Simulation summary

Compound	Space group	Case	Functional	Remark	Highest phonon wavenumber at q = 0 (without LO–TO splitting) [cm-1]	observed
Li6O2ClBr	P4/mmm	+1.2% uniaxial strain along [001]	PBEsol+D3(BJ)	without LO-TO splitting	605	-
TaRuRhCo	Pmmm	+3% uniaxial strain along [010]	PET-OMat-S (machine-learned potential)	without LO-TO splitting	217	-
tetragonal NiCu₂Li intermetallic	P4/mmm, tetragonal	at the lattice parameters of NiCu₂Zn	PET-OMat-S (machine-learned potential)	without LO-TO splitting	412	-
zinc-blende InAs	F-43m	+2.4% biaxial strain in the (111) plane	GFN1-xTB (tight binding)	without LO-TO splitting	222	unstrained InAs (F-43m): highest zone-centre phonon 216.3 cm⁻¹ (Raman line scan)
cubic rubidium hexaiodoplatinate	Fm3̄m, cubic	biaxial ε∥ = +3%, (001) plane	PET-MAD-S 1.6+D3(BJ) (machine-learned potential)	without LO-TO splitting	186	-
Ta3Si5	P4/mmm	-	PET-OMAD-S (machine-learned potential)	without LO-TO splitting	337	-
orthorhombic ordered SrHf₀.₅Zr₀.₅O₃	Pmm2, orthorhombic	-	MACE-MPA-0 (machine-learned potential)	without LO-TO splitting	780	-
Ruddlesden-Popper strontium orthotitanate	I4/mmm, tetragonal	biaxial ε∥ = -0.75%, (100) plane	PBEsol	without LO-TO splitting	572	unstrained Sr2TiO4 (I4/mmm): highest zone-centre phonon 578 cm⁻¹ (powder, Raman)
YCd4SbO4	P4/mmm	at 2.5 GPa	PET-OMAD-S (machine-learned potential)	without LO-TO splitting	457	-
trigonal C₄MoSi₃	P3m1, trigonal	-	MACE-MPA-0 (machine-learned potential)	without LO-TO splitting	799	-
Al5AsSb4	Imm2	-	SevenNet-0+D3(BJ) (machine-learned potential)	without LO-TO splitting	314	-
hexagonal indium monotelluride	P6₃/mmc, hexagonal	-3.6% biaxial strain parallel to (0001), zero out-of-plane strain	PBE+D3(BJ)	without LO-TO splitting	216	-